DFT results

InAgAu₃ [P3m1], (0001) in-plane biaxial strain of +2%, no out-of-plane cell relaxation
functional: PBE
density of states within about 0.2 eV of the Fermi level: 0.322 states/eV per atom

rhombohedral diantimony tritelluride [R3̄m]
functional: r2SCAN+D3(BJ)
volume: 32.7 Å³ per atom
observed: volume 31.24 Å³/atom (diffraction)

NiSb [Fm-3m]
functional: LDA
density of states within about 0.2 eV of the Fermi level: 0.603 states/eV per atom
mean Fermi velocity: 9.189 10⁵ m/s
energy relative to the P63/mmc structure: 297.7 meV/atom

η-AuSn4 [Ccce], -0.5% biaxial strain in the (001) plane
functional: WC
density of states within about 0.2 eV of the Fermi level: 0.443 states/eV per atom